magnesium telluride (MgTe) (F-43m, #216), Ge_Mg defect, sublattice concentration 1/27 by GW (G0W0 from r2SCAN) -> calculated widest gap near the Fermi level 2.426 eV, calculated gap between filled and empty levels 2.426 eV; vs observed: undoped MgTe (F-43m): band gap 3.5 eV (quoted in the Experimental column of Table 1)
InNb2O8Sb (C2, #5) by HSE06 -> calculated band gap 2.21 eV